DFT results

SnGa4Se7 (space group Pc), neutral missing Se atom (v_{Se}) (site 6 of 7), 24 atoms per supercell; HSE06@PBE; theoretical widest band gap in the vicinity of the Fermi level: 0.839 eV; theoretical ε(lowest unoccupied) − ε(highest occupied): 0.839 eV; vs experiment: undoped SnGa4Se7 (Pc): band gap = 2.55 eV
WMoS2Te2 (space group P3m1), Cr dopant on a W site (Cr_{W}), 1 out of 4; HSE06 (remark: doubtful); theoretical widest band gap in the vicinity of the Fermi level: 0.914 eV; theoretical ε(lowest unoccupied) − ε(highest occupied): 0.914 eV
SiGe5N8 (space group Pm); vdW-DF-cx; theoretical widest band gap in the vicinity of the Fermi level: 2.236 eV; theoretical ε(lowest unoccupied) − ε(highest occupied): 2.236 eV
HgZnSeSO8 (space group Pm), N substituting for O (site 2 of 6), 1 in 16; HSE06@PBE (remark: doubtful); theoretical widest band gap in the vicinity of the Fermi level: 2.010 eV
Cd4S3Se (space group P3m1); PBEsol; theoretical widest band gap in the vicinity of the Fermi level: 0.724 eV; theoretical ε(lowest unoccupied) − ε(highest occupied): 0.724 eV
PbMoO4 (space group C2/c), neutral O vacancy, 24-atom cell; PBE; theoretical widest band gap in the vicinity of the Fermi level: 1.645 eV; theoretical ε(lowest unoccupied) − ε(highest occupied): 0.039 eV
Hf2ZrTiO8 (space group I-42m), neutral missing Hf atom (v_{Hf}), 24 atoms per supercell; HSEsol; theoretical widest band gap in the vicinity of the Fermi level: 4.841 eV; theoretical ε(lowest unoccupied) − ε(highest occupied): 4.841 eV
montroydite (mercury(II) oxide) (space group Pnma); rVV10; theoretical widest band gap in the vicinity of the Fermi level: 1.034 eV; theoretical ε(lowest unoccupied) − ε(highest occupied): 1.034 eV; vs experiment: band gap = 1.9 eV (montroydite)
CdInAlO4 (space group Imma), N dopant on an O site (N_{O}) (next to 1 Al, 1 Cd and 2 In), 1 out of 16; PBE (remark: doubtful); theoretical widest band gap in the vicinity of the Fermi level: 0.523 eV
W4S3Se5 (space group P3m1); HSE06; theoretical widest band gap in the vicinity of the Fermi level: 1.309 eV; theoretical ε(lowest unoccupied) − ε(highest occupied): 1.309 eV
θ-Al2O3 (space group C2/m), neutral Al vacancy (6-fold site), 30-atom cell; PBE0; theoretical widest band gap in the vicinity of the Fermi level: 4.966 eV; theoretical ε(lowest unoccupied) − ε(highest occupied): 1.412 eV; net spin magnetic moment per cell: 3 Bohr magnetons; largest single-site spin moment (m_max): 0.640 Bohr magnetons; vs experiment: undoped Al2O3 (θ, C2/m): band gap = 7.4 eV
WMoS2Se2 (space group P3m1), neutral missing Se atom (v_{Se}) (site 1 of 4), 36 atoms per supercell; GFN1-xTB (tight binding) (remark: doubtful: it relaxed to a cell whose proportions differ from the given one's by over 8%); theoretical widest band gap in the vicinity of the Fermi level: 0.457 eV; theoretical ε(lowest unoccupied) − ε(highest occupied): 0.457 eV; vs experiment: WMoS2Se2 (alloy, P63/mmc): optical gap = 1.74 eV (nanostructure, UV-Vis absorbance)